First-principles data

At the DFT-PBEsol level, Lu2 Pt1 Rh3 in R-3m (wavelength: 633, thickness: 10) shows a CIELAB chroma of 2, an integrated solar absorptance A_sol of an optically flat surface of 35 %, a daylight transmittance at a film thickness of 10 nm of 16 %, a spectral bandwidth of optical hyperbolicity of 0.00 eV, a reflectance contrast between polarisations at 633 nm of 2 points and a spectrally averaged (400–700 nm) volume-normalised absorption of a small nanosphere in water of 12.0 μm² per μm³. According to DFT-r2SCAN, Na5Bi2H in Immm has a formation energy per atom of -0.35 eV atom⁻¹. According to DFT-r2SCAN, HgGeF6 in R-3 has a total magnetic moment per atom of 0.00 μB per atom. At the DFT-HSE06 level, Cd4 Te5 Zn1 in I-4 shows a calculated E_g of 1.69 eV. Experimentally, Cd4 Te5 Zn1 (alloy, F-43m) has a band gap of 1.57 eV (300 K, optical transmission cut-on). According to r²SCAN+D4, I1 S1 Sc1 in Pmmn has a mass per unit volume of 3.77 g/cm3 and an energy relative to the most stable decomposition products of -13 meV atom⁻¹. According to a calculation of effective masses (r²SCAN on HSE06's structure, without spin-orbit coupling), Cd1 Mg3 O4 in Cmmm (remark: or more) has a m_h* along the heaviest direction of 50 m_0. At the DFT-HSE06 level, K1 Mo1 O6 V1 in P-1 shows a calculated E_g of 4.01 eV. At the a symmetry test for polarity (on r²SCAN+rVV10's structure) level, Ag2 I1 In1 S2 in Pnma shows an ideal switching field of 0.0 MV/cm.